Calculated properties

Within DFT (r2SCAN), VMn<sub>2</sub>GaO<sub>6</sub> (R3) is found to have an energy of formation of -2.2 eV/atom. lead metastannate (R-3) (under uniaxial strain of +3% in the [1-100] direction) was studied in SevenNet-l3i5 (machine-learned potential), where its volume equals 17 Å³/atom. In experiments on unstrained PbSnO3 (Fd-3m), the volume is 15.39 Å³/atom (diffraction). Cs2AlH5 (P4/mmm) was studied in DFT-PBEsol (remark: doubtful), where its hole mass (harmonic mean over directions) equals 0.867 m_e. MnAgTl2Te4 (I-42m) was studied in HSE12s, where its net moment equals 0.6 μB/atom. LaCe2SnO (P4/mmm) was studied in PBEsol+SOC, where its net moment equals 0.3 μB/atom. Within MACE-MPA-0 (machine-learned potential), Ta<sub>2</sub>Ir<sub>5</sub>RuGe<sub>4</sub> (I4/mmm) is found to have a bulk modulus of 272 GPa. Within hybrid DFT (HSE06), Fe<sub>5</sub>Hg (Cmmm) is found to have a net moment of 2.5 μB/atom. Mg<sub>2</sub>MoO<sub>5</sub> (Cmcm) (P = 15 GPa) was studied in DFT (LDA), where its computed smallest direct gap equals 2.025 eV.